Cd2Ge2AsP3 [C2] by PET-MAD-S 1.6 (machine-learned potential) -> enthalpy of formation -0.2 eV per atom
Y3CuAl3Sn2 [P-62m] by MACE-MPA-0 (machine-learned potential) -> C44 56.67 GPa, Poisson's ratio (Voigt–Reuss–Hill average) 0.274, longitudinal sound velocity vl (polycrystalline) 4.702 km s⁻¹, vt (polycrystal) 2.622 km s⁻¹, Debye temperature ΘD from the average sound velocity 309.7 K
PbSnSSe [R-3m] by DFT (PBEsol) -> bulk modulus B0 57 GPa
Mn2Fe2PdNi [P2/m] by HSE06 hybrid DFT -> net magnetization 2.6 μB/atom
CaAu4Sb2 [R-3m] by mBEEF -> average volume per atom 23 Å^3/atom
LiVSe3 [Cm] by r2SCAN+D3(BJ)-ATM (remark: doubtful) -> mean electronic dielectric constant ε∞ 7.474, zero-frequency electronic refractive index (directional average) 2.734
MgTi2Zr [P4mm] by PET-MAD-S 1.6 (machine-learned potential) (remark: without LO-TO splitting) -> highest phonon wavenumber at q = 0 (without LO–TO splitting) 233 cm⁻¹
MgZn3Te4 [P-43m], -1.5% biaxial strain in the (110) plane by r2SCAN meta-GGA -> calculated minimum vertical band gap 1.874 eV [observed: unstrained MgZn3Te4 (alloy, F-43m): band gap = 2.4 eV (UV-vis-NIR transmittance)]